DFT results

Crystal & Space group & Case & Functional & Remark & Result & measured \\
\hline
TiCu4TeS3 & Cm & - & DFT-PBEsol & - & bulk modulus B0 82 GPa & - \\
SiC & I212121 & +0.5% isotropic strain within the (001) plane & DFT-PBEsol & without LO-TO splitting & ω_max(Γ) 856 cm^-1 & unstrained SiC (3C (zinc blende), F-43m): highest zone-centre phonon 797.5 cm⁻¹ (292 K, FTIR reflectance) \\